Formula  Symmetry  Case  Functional  Remark  Result  observed
15R-SiC  -  neutral Si vacancy (site 2 of 5), 70-atom host supercell  PBEsol  -  net magnetic moment of the simulation cell (spin only) 2 μ_B; largest single-site spin moment (m_max) 0.330 μ_B  -
PdNiGeSi(100) slab  Pmn2_1, orthorhombic  10.1-Å-thick slab  PBE  -  surface energy per unit area 1.26 J m⁻²  -
ordered Mg0.75Zn0.25O  R-3m, rhombohedral  neutral Mg on the Zn site, 32-atom host supercell  PBEsol  -  mean outward NN displacement Δr around the defect -0.023 Å; greatest distance moved by any host atom 0.023 Å  -
BN  Fmm2, orthorhombic  2D sheet, 4 ML  LDA  -  ionization potential (IP) 5.95 eV  -
InSb3Te6  Cm, monoclinic  neutral Te vacancy (site 5 of 6), 30-atom host supercell  PBE+D3  -  density of states within about 0.4 eV of the Fermi energy 0.305 states/eV per atom  -
Sc4InN5  I4/mmm  (110) surface, 9.0 Å film  r2SCAN  -  ionization potential (IP) 3.94 eV  -
sphalerite-type CdSe  -  In atom occupying a Cd lattice site, 1-in-16 replacement  PBE  -  substitutional energy 0.61 eV  -
Si2GeO6  C2  neutral O vacancy (site 2 of 3), 36-atom cell, from the pure elements  MACE-MPA-0 (machine-learned potential)  -  defect formation enthalpy ΔHf 5.93 eV  -
CoFe(110) slab  Pm-3m, cubic  3.9-Å-thick slab  revPBE  -  vacuum work function 3.44 eV  -
KFe2As2  I4/mmm, tetragonal  -  SevenNet-l3i5 (machine-learned potential)  -  ΔEf -0.34 eV/atom  -
In4Sn3Pb  I-42m  Bi substituting for Pb, 1 in 4  PBE  -  density of states within about 0.4 eV of the Fermi energy 0.520 states/eV per atom  -
AlBP2  C2/m, monoclinic  -  PET-OMAD-S (machine-learned potential)  -  volume 15.5 A^3/atom  -
ordered Sn0.25Ge0.375Si0.375  P3m1, trigonal  As atom occupying a Ge lattice site (site 3 of 3), 1-in-12 replacement  r2SCAN+D3(BJ)  doubtful: it includes the strain energy of another functional's geometry  substitutional energy -0.03 eV  -
PdSeS(100) slab  Pca2_1, orthorhombic  8.8-Å-thick slab  r2SCAN  -  ionization potential (IP) 5.45 eV  -
ordered Hf0.75Ti0.25O2  I-42m, tetragonal  -  PW91  doubtful: it includes the strain energy of another functional's geometry  ΔEf -3.39 eV/atom  -
InGaO3 II  -  -  PBE+D3(BJ)  -  calculated minimum direct band gap 1.773 eV  InGaO3 (β-Ga2O3 type, C2/m): band gap = 3.3 eV (approximate)
CoIr2  C2/c, monoclinic  -  PBEsol  -  density of states within about 0.2 eV of the Fermi energy 1.215 states/eV per atom; spin polarization near the Fermi level 1.13 %  -
ordered FeS0.5Se0.5  P4mm, tetragonal  2D sheet, 1 monolayer  LDA  -  density of states within about 0.2 eV of the Fermi energy 0.613 states/eV per atom  -
CsAsF6(11-20) slab  R-3, rhombohedral  11.1-Å-thick slab  LDA  -  calculated bandgap 5.48 eV  -
CsLuS2  P6_3/mmc, hexagonal  -  rSCAN  -  calculated bandgap 2.52 eV  -
LaLuY2O6  Pm, monoclinic  -  vdW-DF  -  harmonic average of the effective mass of holes over crystal directions 1.108 m₀  -
wurtzite AlN  -  -  r2SCAN  doubtful: it includes the strain energy of another functional's geometry  ΔEf -1.69 eV/atom  formation enthalpy = -76.1 kcal/mol (298 K, dissociation pressure)
Cd2SeTe  P3m1  (11-20) surface, 6.7 Å film  HSE06@PBE  -  ionization potential (IP) 6.08 eV  -
RhCoPtAl3  Immm  -  PBEsol  -  density of states within about 0.4 eV of the Fermi energy 0.371 states/eV per atom  -
Co3NiSi8  Pm-3m, cubic  In atom occupying a Si lattice site, 1-in-16 replacement  PBE  -  density of states within about 0.4 eV of the Fermi energy 0.316 states/eV per atom  -
cubic Hf3N4  I-43d  neutral Li interstitial, 28-atom cell, N-rich  PBE  doubtful: it includes the strain energy of another functional's geometry  defect formation enthalpy ΔHf 4.25 eV  -
ordered Sb2S2.5Se0.5  P1, triclinic  Ti atom occupying a Sb lattice site (site 2 of 4), 1-in-12 replacement  PBE+D3(BJ)  doubtful: the moment doesn't fit the electron count, so bands are partly filled on this k-mesh  net magnetic moment of the simulation cell (spin only) 0.667 μ_B; largest single-site spin moment (m_max) 0.475 μ_B  -
PtSn4(110) slab  Ccce, orthorhombic  8.4-Å-thick slab  PBEsol  -  vacuum work function 4.24 eV  PtSn4 (orthorhombic PtSn4, Ccce): work function = 4.7 eV (film, (010) face, photoemission secondary electron cut-off)
LiBGeO4  I-4, tetragonal  neutral Li on the Ge site, 35-atom host supercell  PBE  -  net magnetic moment of the simulation cell (spin only) 3 μ_B; largest single-site spin moment (m_max) 0.454 μ_B  -
InGa5As6(010) slab  Cm, monoclinic  18.2-Å-thick slab  PBEsol  -  avg. NN distance rNN 2.467 Å; film thickness (nucleus to nucleus) 17.11 Å; min. internuclear distance 2.432 Å  -
Ba2H6CoO6  P2_1/c, monoclinic  neutral H vacancy (site 1 of 3), 30-atom cell, chemical potentials of the pure elements  r2SCAN  doubtful: it includes the strain energy of another functional's geometry  defect formation enthalpy ΔHf 1.40 eV  -
S  P3_121, trigonal  substitutional Sb impurity, 1-in-27 replacement  r2SCAN  doubtful: it includes the strain energy of another functional's geometry  substitutional energy 0.37 eV  -